Computed values

Crystal  Space group  Theory  Result  lab value
tetragonal PtRhNi  I4mm, No. 107  r²SCAN  magnetisation 0.66 T; spin polarisation at Fermi level -51 %  -
orthorhombic MnMoZr  Imma, No. 74  r²SCAN  nearest neighbours (Mo–Mo) 2.56 Å; nearest neighbours (Mo–Mn) 2.62 Å; nearest neighbours (Zr–Mn) 3.03 Å  -
cubic Pd₇Sc  Fm3̄m, No. 225  r²SCAN  elastic constant (C11) 210 GPa; elastic constant (C12) 154 GPa; elastic constant (C44) 85.3 GPa  -
orthorhombic Au₂Pt₃Ca₈  Cmmm, No. 65  r²SCAN  states at the Fermi level 0.39 per eV per atom  -
tetragonal Ga₂MnO₄  I4̄, No. 82  r2SCAN+U  Curie Weiss temperature -14 K  Ga2MnO4 (spinel, Fd-3m): Curie-Weiss temperature -128 K (tetrahedral-site term of two-term Curie-Weiss fit)
tetragonal Cu₂Pt₂Y  I4/mmm, No. 139  r²SCAN  volume 17.2 Å³ per atom  -
C17H11BCl2F2N2O2  P-1  r2SCAN+rVV10  hole mass (at 12° from [11−1]) 17 m_e; hole mass (at 22° from [111]) 25 m_e  -
ScTiAu4Ga2  P4/mmm  r²SCAN  electrons per atom (filled shells, Ga 4s) 1.3; band centre from the Fermi level (filled shells, Ga 4s) -7.10 eV; electrons per atom (filled shells, Ga 4p) 2.7; band centre from the Fermi level (filled shells, Ga 4p) -3.87 eV  -
trigonal BiNaRbCs  P3̄m1, No. 164  r2SCAN+rVV10  electrons per atom (filled shells, Cs 5p) 6.0; band centre from the valence band top (filled shells, Cs 5p) -9.76 eV; electrons per atom (filled shells, Rb 4p) 6.0; band centre from the valence band top (filled shells, Rb 4p) -12.15 eV; electrons per atom (filled shells, Bi 6s) 1.8; band centre from the valence band top (filled shells, Bi 6s) -8.99 eV  -
hexagonal Pu₃Ba₅O₁₂  P6̄2m, No. 189  r²SCAN  energy of formation -3.17 eV per atom  -
monoclinic Nb₃AgO₈  P2₁/c, No. 14  r²SCAN  volume 12.6 Å³ per atom  Nb3AgO8 (Ibam): volume 11.16 Å³/atom (diffraction)
Cs3CeAc2O6  C2/m  r2SCAN+U  energy of formation -2.83 eV per atom  -
monoclinic ZrHfCa₂N₄  P2/m, No. 10  HSE  computed least direct gap 1.41 eV; computed band gap with spin-orbit coupling 1.37 eV; computed least direct gap with spin-orbit coupling 1.39 eV  -
hexagonal MoYGe₃  P6₃/mmc, No. 194  r²SCAN  field gradient Vzz (Ge) 4.00 ×10²¹ V/m²; field gradient's asymmetry (Ge) 0.30; quadrupole coupling size (Ge) 18.9 MHz; highest NQR line (Ge) 3.13 MHz  -
hexagonal Ga₂Ni₃La  P6/mmm, No. 191  r²SCAN  electrons per atom (filled shells, Ga 4s) 1.2; band centre from the Fermi level (filled shells, Ga 4s) -7.23 eV; electrons per atom (filled shells, Ga 4p) 2.3; band centre from the Fermi level (filled shells, Ga 4p) -3.48 eV  -
monoclinic MoGdO₅  P2₁/c, No. 14  r²SCAN  distance to the next valence band of its spin 0.00 eV  -
orthorhombic ZrBrCl₂  Amm2, No. 38  r2SCAN+rVV10  field gradient Vzz (Zr) -13.7 ×10²¹ V/m²; field gradient's asymmetry (Zr) 0.04; quadrupole coupling size (Zr) 58.2 MHz; highest NQR line (Zr) 17.5 MHz; field gradient Vzz (Br) -8.66 ×10²¹ V/m²; field gradient's asymmetry (Br) 0.80  -
Ca2Ir5InSi2  P4/mbm  r²SCAN  energy of formation -0.67 eV per atom  -
α-LaB₃O₆  -  r²SCAN  elastic constant (C11) 181 GPa; elastic constant (C12) 84.7 GPa; elastic constant (C13) 108 GPa; elastic constant (C22) 246 GPa; elastic constant (C23) 110 GPa; elastic constant (C33) 205 GPa  -
orthorhombic Zn₂Ag₃Ba  Cmcm, No. 63  r²SCAN  field gradient Vzz (Ba) -6.39 ×10²¹ V/m²; field gradient's asymmetry (Ba) 0.87; quadrupole coupling size (Ba) 36.4 MHz; highest NQR line (Ba) 20.4 MHz; field gradient Vzz (Zn) 1.30 ×10²¹ V/m²; field gradient's asymmetry (Zn) 0.76  -
monoclinic C₄H₆NiS₆  P2₁/c, No. 14  r2SCAN+rVV10  energy above hull 114 meV/atom; cohesive energy 4.09 eV/atom; density 2.07 g/cm³  -
cubic WMnCaSrO₆  F4̄3m, No. 216  r2SCAN+U  field gradient Vzz (Sr) 0.00 ×10²¹ V/m²; field gradient Vzz (Ca) 0.00 ×10²¹ V/m²; field gradient Vzz (Mn) -0.017 ×10²¹ V/m²; field gradient's asymmetry (Mn) 0.00; quadrupole coupling size (Mn) 0.137 MHz; highest NQR line (Mn) 0.041 MHz  -
tetragonal FeCd₆O₈  I4/mmm, No. 139  HSE  computed band gap 1.21 eV  -
monoclinic Ru₂Sm₅  C2/c, No. 15  r²SCAN  elastic constant (C11) 81.3 GPa; elastic constant (C12) 40.9 GPa; elastic constant (C13) 42.3 GPa; elastic constant (C22) 85.3 GPa; elastic constant (C23) 50.8 GPa; elastic constant (C33) 90.3 GPa  -
triclinic Ti₉O₁₇  P1̄, No. 2  r2SCAN+U  elastic constant (C24) 15.0 GPa; elastic constant (C25) 8.2 GPa; elastic constant (C26) -4.6 GPa; elastic constant (C34) 11.5 GPa; elastic constant (C35) 4.5 GPa; elastic constant (C36) 18.7 GPa  -
tetragonal Sr₂Zn₄Ge₃Bi  P4̄m2, No. 115  r²SCAN  electrons per atom (filled shells, Bi 6s) 1.9; band centre from the Fermi level (filled shells, Bi 6s) -11.52 eV; electrons per atom (filled shells, Bi 6p) 3.9; band centre from the Fermi level (filled shells, Bi 6p) -3.61 eV  -
tetragonal SnSc₂Y  P4/mmm, No. 123  r²SCAN  wavelength (dip in reflectance) 400 nm; reflectance (dip in reflectance) 36 %  -
SrRhGa2  Cmcm  r²SCAN  absorption of a small sphere in water (400 to 700 nm) 29 μm²/μm³; absorption of a small sphere in water (700 to 1350 nm) 5.3 μm²/μm³  -
orthorhombic In₄IrLa  Pmma, No. 51  r²SCAN  permittivity at 633 nm (ε1) 3.1; permittivity at 633 nm (ε2) 30  -
monoclinic Cu₂Rb₂CsCl₆  C2/m, No. 12  r2SCAN+U+rVV10  energy of formation -1.53 eV per atom  -
cubic AlFeSr₂O₆  Fm3̄m, No. 225  r2SCAN+U  mean Bader basin volume (Sr) 14.4 Å³; mean Bader basin volume (Fe) 6.2 Å³; mean Bader basin volume (Al) 3.2 Å³; mean Bader basin volume (O) 11.6 Å³  -
monoclinic PaCe₂Rb₃S₆  C2/m, No. 12  r2SCAN+rVV10  states at the Fermi level per eV per atom of its element (Ce 5d) 0.72; states at the Fermi level per eV per atom of its element (Ce 4f) 0.97; states at the Fermi level per eV per atom of its element (Pa 6d) 0.61; states at the Fermi level per eV per atom of its element (Pa 5f) 2.00; states at the Fermi level per eV per atom of its element (S 3p) 0.046  -